Compound, Space group, Case, Functional, Remark, Result, measured
Li₆CdCl₈, No. 225, -, PBE, -, theoretical bandgap 4.20 eV, -
GeSiAs₂O, No. 9, -, PBEsol, -, shortest interatomic distance 1.661 angstrom, -
In₅AlN₆, No. 156, -, PBE, -, unit-cell edge length a 3.504 angstrom; cell parameter along the c axis 17.13 angstrom, -
TiClF, No. 194, -, SevenNet-0 (machine-learned potential), -, V/N 21.0 Å³/atom, -
Cu₂Sb (dicopper antimonide), No. 129, "(001) surface, d_slab = 18.5 Å", PET-OMAD-S (machine-learned potential), -, surface energy 0.50 J/m2, -
Li₄PbSe₂I₂, No. 123, "substitutional S impurity at the I site (8-fold site), S doping level: 25%", PBE, -, unit-cell edge length a 4.688 angstrom; cell parameter along the c axis 10.73 angstrom; average bond length at the dopant site (8 nearest neighbors) 2.611 angstrom; change in cell volume per atom -7.887 %, -
InGaPSb(112̄0) surface, No. 160, d_slab = 8.6 Å, PBE, -, theoretical bandgap 0.85 eV, -
ordered W₀.₅Mo₀.₅N, No. 25, "neutral N vacancy defect (next to 4 Mo and 2 W), 32-atom cell, chemical potentials of the pure elements", PBEsol, -, E_form 0.38 eV, -
AgP₂BiSe₆, No. 4, -, PET-OMat-S (machine-learned potential), -, B_0 14 GPa, -
ordered Sn₀.₅Ge₀.₅O₂(100) surface, No. 31, d_slab = 6.2 Å, PBEsol+D3(BJ), -, E_vac − E_VBM 7.46 eV, -
ordered AgBr₀.₇₅Cl₀.₂₅, No. 221, -, PBEsol, -, formation enthalpy -0.39 eV atom⁻¹, -
tetradymite-type Sb₂SeTe₂, -, "neutral Sb vacancy defect, 35-atom supercell at +2% (0001) epitaxial strain", LDA, -, theoretical widest DOS gap near the Fermi level E_F 0.218 eV; theoretical energy gap between occupied and unoccupied states 0.000 eV, "undoped Sb2SeTe2 (R-3m): band gap = 0.34 eV (296 K, optical transmission)"
Au₂Ag, No. 164, -, PET-MAD-S 1.6 (machine-learned potential), -, formation enthalpy -0.03 eV atom⁻¹, -
GeSi₂N₄(010) surface, No. 11, d_slab = 7.4 Å, HSE06, -, E_vac − E_VBM 6.67 eV, -
Cu₂NF, No. 115, -, SevenNet-l3i5 (machine-learned potential), -, formation enthalpy -0.10 eV atom⁻¹, -
ZnAl2O4 spinel, Fd-3m, "In substituting for Al, 1 in 8", PBEsol, -, substitution energy 4.63 eV, -
HfMoSi(001) surface, No. 62, d_slab = 12.2 Å, PET-OMAD-S (machine-learned potential), -, surface energy 2.58 J/m2, -
Ga₆P₅As, No. 146, "substitutional Si impurity at the Ga site (site 3 of 4), 1 out of 12", PW91, doubtful: it includes the strain energy of another functional's geometry, substitution energy 1.37 eV, -
Li₂CrO₄ (lithium chromate), No. 63, -, PBE0, -, theoretical bandgap 4.55 eV, -
InGa₃Se₂S₂, No. 156, "substitutional Si impurity at the Ga site (next to 1 Ga and 3 Se), 1 out of 12", PBE+D3(BJ), -, unit-cell edge length a 3.756 angstrom; cell parameter along the c axis 15.62 angstrom; average bond length at the dopant site (4 nearest neighbors) 2.386 angstrom; change in cell volume per atom -0.849 %, -
GaBP₂, No. 115, -, PBE, -, unit-cell edge length a 3.503 angstrom; cell parameter along the c axis 5.182 angstrom, -
ordered Ge₀.₂₅Si₀.₇₅, No. 156, "substitutional Al impurity at the Si site (next to 1 Ge and 3 Si), 1 out of 27", PBEsol, doubtful, substitution energy 0.55 eV, -
GaAs (gallium arsenide), No. 166, "(0001) surface, d_slab = 13.3 Å", PBEsol+D3, -, workfunction 3.97 eV, GaAs (F-43m): work function = 4.7 eV (p-type)
AuCd₃(111) surface, No. 221, d_slab = 7.4 Å, PBEsol, doubtful, DOS within ~0.2 eV of E_F 0.310 states/eV per atom, -
quartz (silica), No. 154, "(0001) surface, d_slab = 9.1 Å", PBEsol, -, electron affinity χ 4.69 eV, "SiO2 (amorphous): electron affinity = 0.9 eV (300 K, approximate)"
Co2GeS2Se, P21, "(001) surface, 11.1 Å film", PBEsol, -, electron affinity χ 4.95 eV, -
hexagonal cadmium sulphide, -, "substitutional P impurity at the S site, doped at 1 in 18, biaxially strained by +0.75% in the (0001) plane", LDA, "doubtful: the moment doesn't fit the electron count, so bands are partly filled on this k-mesh", total spin magnetic moment of the cell 0.526 μB; highest spin magnetic moment among all atomic sites 0.188 μB, -
Mg₂SnSiN₄(100) surface, No. 82, d_slab = 11.8 Å, PBE+D3, doubtful: it includes the strain energy of another functional's geometry, surface energy 3.08 J/m2, -
MoSe₂ (molybdenum diselenide), -, "nanosheet, at an in-plane biaxial strain of -1%", PBE, -, electron affinity χ 3.72 eV, -
AgBiPCl, -, "S substituting for P in a sheet, under +1% of biaxial strain in its plane, 25% S", WC, doubtful, workfunction 3.95 eV, -
HfSn3O8, P2/m, "In substituting for Sn (site 2 of 2), 1 in 6", PBEsol, -, unit-cell edge length a 4.813 angstrom; unit-cell edge length b 3.218 angstrom; cell parameter along the c axis 9.639 angstrom; average bond length at the dopant site (6 nearest neighbors) 2.151 angstrom; change in cell volume per atom 1.495 %, -
InAlAsBi, No. 6, "neutral As self-interstitial, 32-atom cell, chemical potentials of the pure elements", MACE-MPA-0 (machine-learned potential), -, E_form 0.84 eV, -